Calculated properties

crystal & space group & system & functional & remark & result & measured \\
\hline
Ag2Cu2TiTe4 & I-42m & - & r²SCAN+SOC & - & hole conductivity effective mass (directional harmonic mean) 0.509 m_e & - \\
ZnPd5As & P4/mmm, No. 123 & - & r²SCAN-L & - & density of states within about 0.2 eV of the Fermi energy 0.404 states/eV per atom & - \\
Au4Si & I-42m, No. 121 & ε_[110] = -4.5%, uniaxial & DFT (r2SCAN) & without LO-TO splitting & highest-frequency Γ mode without LO–TO splitting 322 cm-1 & - \\
Sn2BO3Br & P321, No. 150 & - & PET-OMAD-S (machine-learned potential) & - & bulk modulus K 37 GPa & - \\
CsCuO & Cmcm & - & DFT (r2SCAN) & - & volume per atom 26 Å³ per atom & volume 25.60 Å³/atom (diffraction) \\
ordered BaScAgTe2.5Se0.5 & Amm2, No. 38 & - & DFT (r2SCAN) & - & calculated density 5.987 g cm⁻³; average nearest-neighbour interatomic distance 2.856 Å; cell length a 11.03 Å; cell parameter along the b axis 4.413 Å; length of lattice vector c 14.79 Å; average distance from Se to its 3 nearest neighbors 2.716 Å & - \\
ScV2N2 & Immm & - & MACE-MPA-0 (machine-learned potential) & - & formation energy from the elements -1.2 eV per atom & - \\
zinc-blende CdTe & - & under biaxial strain of -1% in the (110) plane & DD-RSH-CAM & - & calculated minimum vertical band gap 1.722 eV & unstrained CdTe (F-43m): band gap 1.56 eV (0 K) \\
chalcopyrite CuGaS2 & - & under biaxial strain of +0.75% in the (001) plane & hybrid DFT (HSE06) & - & volume per atom 19 Å³ per atom & unstrained CuGaS2 (I-42d): volume 18.72 Å³/atom (diffraction) \\
Sc4PdNi2Cu & R-3m, No. 166 & under biaxial strain of +0.5% in the (10-10) plane & DFT (r2SCAN) & - & length of lattice vector c 22.35 Å; calculated density 5.843 g cm⁻³; average nearest-neighbour interatomic distance 2.760 Å; shortest bond length from Cu to its first coordination sphere 2.760 Å; maximum distance from Cu to its first-shell neighbors 2.776 Å; relative change in the (10-10) interplanar spacing -0.455 % & - \\
TiTaW6 & Amm2, No. 38 & - & DFT (PBEsol) & - & volume per atom 16 Å³ per atom & - \\
ordered Sc0.25Ga0.25Al0.5N & Cmmm, No. 65 & under 8 GPa pressure & r²SCAN+rVV10 & - & volume per atom 9 Å³ per atom & - \\